First-principles data

crystal  symmetry  measured  method  result
fcc Li  -  Li (Im-3m): plasma energy 6.4 eV (by fitting optical data)  r2SCAN  free-carrier plasma energy without interband screening 6.89 eV; lowest plasmon excitation energy 7.41 eV; threshold photon energy ħω_ib for interband absorption 3.25 eV; −ε1/ε2 at 633 nm 17; fraction of incident sunlight absorbed by an opaque specimen 5 %; daylight transmission at 10 nm thickness 77 %
trigonal MnCaTeO6  P312, trigonal  -  r2SCAN+U shifted to the HSE06 gap  long-wavelength limit of the optical refractive index n∞ 2.01; ε_inf 4.03; refractive index at 589 nm 2.07; optical birefringence (λ → ∞) 0.151; birefringence at 589 nm 0.175; V-number 23
monoclinic Ga2InAs3  Cc, monoclinic  -  r2SCAN+rVV10  stiffness matrix element C44 35.7 GPa; stiffness matrix element C55 35.0 GPa; stiffness matrix element C66 43.6 GPa; stiffness matrix element C15 11.9 GPa; stiffness matrix element C25 -11.4 GPa; stiffness matrix element C35 0.2 GPa
monoclinic Ag2Ca2F7  C2/m, monoclinic  -  r2SCAN  total magnetic moment per atom 0.09 Bohr magnetons per atom
tetragonal Ca2BaSbP  P4mm, tetragonal  -  r2SCAN+rVV10  convex hull distance ΔE_hull 89 meV atom⁻¹; cohesive energy (E_coh) 3.83 eV per atom; volumetric mass density 3.26 g/cm3; ΔEf with SOC -1.230 eV per atom
tetragonal Ga6YLa  P4/mmm, tetragonal  -  r2SCAN  reflectance (λ = 450 nm) 73 %; reflectance (λ = 550 nm) 73 %; reflectance (λ = 633 nm) 72 %; reflectance (λ = 650 nm) 72 %
MnP-type PdSi  Pnma  -  r2SCAN  bulk modulus K 163 GPa
orthorhombic Al4IrY  Pmma, orthorhombic  -  r2SCAN  ρλ figure of merit along the worst transport axis 38.7 ×10⁻¹⁶ Ω m²